{"compound": "MnNbAs", "space_group": "P-62m, hexagonal", "method": "SevenNet-0 (machine-learned potential)", "remark": "not the ground state", "mean atomic volume [Å³/atom]": 15}
{"compound": "spinel Ga2ZnO4", "method": "HSE", "mean atomic volume [Å³/atom]": 10}
{"compound": "SrCd2As2", "space_group": "P-3m1", "method": "PBEsol+D3", "mean atomic volume [Å³/atom]": 24}
{"compound": "Ba3Fe2PbO9", "space_group": "P-3m1", "method": "GGA-PBEsol", "remark": "not the ground state", "mean atomic volume [Å³/atom]": 13}
{"compound": "Hf2CAs", "space_group": "P63/mmc, hexagonal", "method": "HISS", "mean atomic volume [Å³/atom]": 16}
{"compound": "Ge2Sb2Se5", "space_group": "Cm, monoclinic", "system": "uniaxial strain ε = +1.5% along [100]", "method": "SevenNet-l3i5 (machine-learned potential)", "mean atomic volume [Å³/atom]": 27}
{"compound": "rock salt CsH", "method": "r²SCAN+rVV10", "mean atomic volume [Å³/atom]": 31, "measured": "volume 32.40 Å³/atom (diffraction)"}
{"compound": "thortveitite-type Sc2Ge2O7", "space_group": "C2/m, monoclinic", "system": "at 6 gigapascals", "method": "BEEF-vdW", "mean atomic volume [Å³/atom]": 12}